Simulation summary

Compound; Space group; System; Functional; Remark; Result; experimental value
MnFeAl2; I-4m2, #119; Ge-on-Al substitution (site 2 of 2), 1 out of 18; DFT-PBEsol; -; "near-Fermi-level density of states (DOS, window half-width ≈ 0.4 eV) 0.749 states/eV per atom; spin polarization near the Fermi level -36.78 %; total spin moment per cell 40.41 Bohr magnetons; largest single-site spin moment (m_max) 2.493 Bohr magnetons"; -
MgHfNiCu; F-43m, #216; -; DFT-r2SCAN; -; calculated E_gap 0.00 eV; -
ordered InP0.25As0.75; Pm, #6; -; MS-B86bl; -; calculated highest occupied to lowest unoccupied eigenvalue gap 0.101 eV; -
Li2CdSiS4; I-4, #82; -; DFT-PBEsol; -; "C13 37.88 GPa; C33 58.53 GPa; C44 25.90 GPa; VRH Poisson's ratio 0.321; aggregate compressional wave velocity VP 4.806 km s⁻¹; transverse wave speed cT in a polycrystalline solid 2.470 km s⁻¹"; -
GdY3C8; Immm; -; DFT-PBEsol; -; E_f -0.22 eV atom⁻¹; -
Ti4CdAg; Pmmn, #59; -; DFT (LDA); -; near-Fermi-level density of states (DOS, window half-width ≈ 0.4 eV) 0.874 states/eV per atom; -
SrMgAgSn2(100); I-4m2, #119; film thickness 13.8 Å; DFT-HSE06; -; workfunction 3.58 eV; -
La5InSe4(110); I4/m, #87; film thickness 13.7 Å; AM05; -; calculated E_gap 0.00 eV; -
YPd5Al2; Fmmm, #69; Ga-on-Al substitution, 1 out of 8; DFT-PBEsol; -; substitution energy E_sub 0.58 eV; -
Sr2IrNiO6; I4/m, #87; K-on-Sr substitution, 1 out of 8; DFT-r2SCAN; -; "lattice parameter along the a axis 5.518 Å; cell length c 7.911 Å; average bond length at the dopant site (12 nearest neighbors) 2.833 Å; relative change in mean atomic volume -0.203 %"; -
BaAg2Te2(010); Pnma, #62; film thickness 4.6 Å; DFT-r2SCAN; -; VBM depth below vacuum 4.70 eV; -
Ba2BiTaO6; R-3; Y substituting for Ba, 1 in 6; DFT-PBEsol; -; "calculated widest gap in the density of states around EF 2.235 eV; calculated highest occupied to lowest unoccupied eigenvalue gap 0.000 eV"; Ba2BiTaO6 (R-3): band gap 3.2 eV (film, 40 nm, optical absorption)
Co8Ni; I4/mmm; neutral C interstitial, 27-atom cell, Ni-rich; DFT-HSE06; doubtful: it includes the strain energy of another functional's geometry; formation energy 3.04 eV; -
Fr2MgS2; Ibam, #72; neutral missing Fr atom, supercell size: 30 atoms; DFT-HSE06; -; "total spin moment per cell 0.997 Bohr magnetons; largest single-site spin moment (m_max) 0.174 Bohr magnetons"; -
CoVO4; Cmcm; (100) surface, 8.1 Å film; DFT-PBEsol; -; calculated E_gap 0.00 eV; -
Ta4CN(010); C2/m, #12; film thickness 9.3 Å; r2SCAN+D3(BJ); -; surface energy γ 3.81 J m-2; -